Calculated properties

Task: estimate the DFT-PBEsol result for an antimony-for-cadmium substitution (Sb_{Cd}) in CdZnTe₂ (R3m, No. 160) (1 out of 7).
Answer: calculated largest eigenvalue gap in the neighborhood of the Fermi level 0.629 eV and calculated E_gap (HOMO-LUMO) 0.000 eV

Task: estimate the DFT-PBEsol result for ZrHf2N4 (R3m).
Answer: calculated largest eigenvalue gap in the neighborhood of the Fermi level 0.659 eV and calculated E_gap (HOMO-LUMO) 0.659 eV

Q: What does PBE0 give for HfSi5N8 (Pm)?
A: The calculated largest eigenvalue gap in the neighborhood of the Fermi level is 4.909 eV and the calculated E_gap (HOMO-LUMO) is 4.909 eV.

Q: What does DFT-PBE give for Zn substituting for In in HInO2 (Pmn21) (1 in 8)?
A: The calculated largest eigenvalue gap in the neighborhood of the Fermi level is 1.735 eV and the calculated E_gap (HOMO-LUMO) is 0.000 eV.
Experiment gives HInO2 (Pmn21) an optical gap of 3.7 eV (at an unstated temperature, by diffuse reflectance, on a powder).